Calculated properties

With PET-OMAD-S (machine-learned potential), we obtain for cubic strontium titanium trioxide (Pm$\bar{3}$m, No. 221) (-3% (111) biaxial strain, out-of-plane dimension fixed) (remark: without LO-TO splitting) a top zone-centre optical mode of 613 cm⁻¹. As measured, unstrained SrTiO3 (cubic perovskite, Pm-3m) has a highest zone-centre phonon of 546 cm⁻¹ (earlier experimental reports).

Calculations on ditantalum pentoxide (Cmmm, No. 65) (uniaxial strain ∥ [010]: +2%, transverse dimensions constant) with GGA-PBEsol (remark: without LO-TO splitting) yield a top zone-centre optical mode of 791 cm⁻¹.

Calculations on an atomically thin sheet of ordered HfS$_{1.5}$Se$_{0.5}$ (+0.75% in-plane uniaxial strain perpendicular to the shortest lattice vector) with GGA-PBE (remark: without LO-TO splitting) yield a top zone-centre optical mode of 310 cm⁻¹.

With PET-MAD-S 1.6 (machine-learned potential), we obtain for Hf$_2$TiCN$_2$ (Pm, No. 6) (remark: without LO-TO splitting) a top zone-centre optical mode of 676 cm⁻¹.

With EAM (force field), we obtain for hexagonal close-packed palladium ((10$\bar{1}$0) biaxial strain, ε = +2%) (remark: without LO-TO splitting) a top zone-centre optical mode of 186 cm⁻¹.

With GGA-PBE, we obtain for Sc$_2$AlN$_3$ (R3, No. 146) (remark: without LO-TO splitting) a top zone-centre optical mode of 682 cm⁻¹.

With DFT-LDA, we obtain for silver gallate (P3m1, No. 156) (remark: without LO-TO splitting) a top zone-centre optical mode of 745 cm⁻¹. Measurements on AgGaO2 (3-layer polytype, R-3m) find a highest zone-centre phonon of 674 cm⁻¹ (powder, Raman).

Calculations on Y$_3$Sc$_4$N$_7$ (C2/m, No. 12) with PET-OMat-S+D3(BJ) (machine-learned potential) (remark: without LO-TO splitting) yield a top zone-centre optical mode of 625 cm⁻¹.